We ran DFT (PBEsol) on TaV2Ni6Zn3 [Cmmm] and found that its volume is 12 Å³/atom.
We ran MS2 on MnAgGa2 [P4/mmm] and found that its net magnetic moment is 0.6 μB/atom.
We ran MACE-MPA-0 (machine-learned potential) on Cu6Pd2Sn3Sb [Pmm2] (remark: without LO-TO splitting) and found that its highest zone-center phonon frequency is 231 cm-1.
When FrKGaAgCl6 [F-43m] is calculated with PET-MAD-S 1.6 (machine-learned potential), the formation energy is -1.6 eV/atom.
When HfSi3C4 [Amm2] (Amm2-type ordering) is calculated with hybrid DFT (HSE06), the median energy of the optical transitions is 6.921 eV.
When La4BiS7 [P-4m2] is calculated with r²SCAN+SOC, the density of states within about 0.4 eV of the Fermi level is 0.227 states/eV per atom.
When K2BaIrO4 [I-4m2] (ε_biax = +1% in the (001) plane) is calculated with hybrid DFT (HSE06), the largest spin moment on one atom is 1.735 μB, the energy relative to the unstrained cell is 1.461 meV/atom and the mean in-plane stress, positive in tension is 1.744 GPa.
When CoAgSn6 [R-3] is calculated with hybrid DFT (HSE06), the formation energy is 0.2 eV/atom.
When Ag2HgSiSe4 [Pmn21] is calculated with DFT (r2SCAN), the volume is 26 Å³/atom.
We ran HSE06@PBE on InTe [C2/m] and found that its theoretical band gap is 1.2 eV. Measurements on InTe (I4/mcm) find a band gap of 0.22 eV (polycrystal, optical absorption).
We ran DFT (PBEsol) on HfB12 [Fm-3m] and found that its formation energy is -0.2 eV/atom.
We ran vdW-DF3-opt1 on C7H8N4S [P21] (-2% biaxial strain in the (001) plane) and found that its theoretical smallest direct gap is 2.667 eV.
When NbNiSi3 [Cmmm] is calculated with DFT (r2SCAN), the longest distance from Nb to its first shell of neighbours is 3.358 Å.
When Mo5Fe3 [Cmmm] is calculated with DFT (r2SCAN) (remark: doubtful: it includes the strain energy of another functional's geometry), the formation energy is 0.2 eV/atom.
We ran DFT (PBEsol) on Hf5ZrC2P2 [Amm2] and found that its density of states within about 0.2 eV of the Fermi level is 0.340 states/eV per atom.
When USn [R-3m] is calculated with OFR2, the formation energy is 0.1 eV/atom.
When BaSrHfS4 [Cmmm] is calculated with rev-vdW-DF2, the formation energy is -2.1 eV/atom.
We ran MACE-MPA-0 (machine-learned potential) on Ag7AuIn2Sb [Cm] and found that its volume is 20 Å³/atom.
We ran DFT (r2SCAN) on InGaPAs [Cm] (+3% strain along [001], no Poisson relaxation) and found that its mean distance to the nearest neighbour is 2.465 Å, its shortest distance from In to its first shell of neighbours is 2.540 Å and its longest distance from In to its first shell of neighbours is 2.650 Å.
We ran DFT (PBEsol) on V3Ag2 [I4/mmm] and found that its elastic constant C33 is 167.6 GPa, its elastic constant C44 is 64.77 GPa, its Poisson's ratio (Hill average) is 0.350, its longitudinal speed of sound in a polycrystal is 5.151 km/s, its transverse speed of sound in a polycrystal is 2.477 km/s and its elastic Debye temperature is 340.1 K.
When Zr3Co2Cu [Cmmm] is calculated with EAM (force field), the volume is 16 Å³/atom.
When MgZrCo2 [Fm-3m] is calculated with hybrid DFT (HSE06), the volume is 14 Å³/atom.
We ran r²SCAN+rVV10 on ordered NiGe0.4Si0.6 [P2/m] and found that its density of states within about 0.2 eV of the Fermi level is 0.388 states/eV per atom.
When Mg2Zn2S3Te [Pmmm] is calculated with r²SCAN+rVV10 (remark: doubtful: it includes the strain energy of another functional's geometry), the formation energy is -1.0 eV/atom.
When Be2HgZnTeSe3 [Cm] (ε_biax = -0.8% in the (001) plane) is calculated with hybrid DFT (HSE06), the theoretical smallest direct gap is 1.494 eV.
We ran hybrid DFT (HSE06) on Hg3Be2Se4Te [Imm2] and found that its theoretical band gap is 0.6 eV.
When C3H9ClSn [P21/m] is calculated with PET-MAD-S 1.6+D3(BJ) (machine-learned potential), the formation energy is -0.2 eV/atom.
When Pb7SSe5Te [R3m] is calculated with hybrid DFT (HSE06), the theoretical band gap is 0.8 eV.
When Ta4WC4 [I4/m] is calculated with DFT (r2SCAN), the volume is 12 Å³/atom.
We ran EAM (force field) on Zr3PdNiCuAl3 [P-6] (remark: doubtful: it relaxed to a cell whose proportions differ from the given one's by over 8%; without LO-TO splitting) and found that its highest zone-center phonon frequency is 334 cm-1.
We ran DFT (PBEsol) on V2Se3 [R-3] and found that its volume is 18 Å³/atom.
When Mn2FeCoNi2 [P3m1] is calculated with DFT (r2SCAN), the net magnetic moment is 2.3 μB/atom.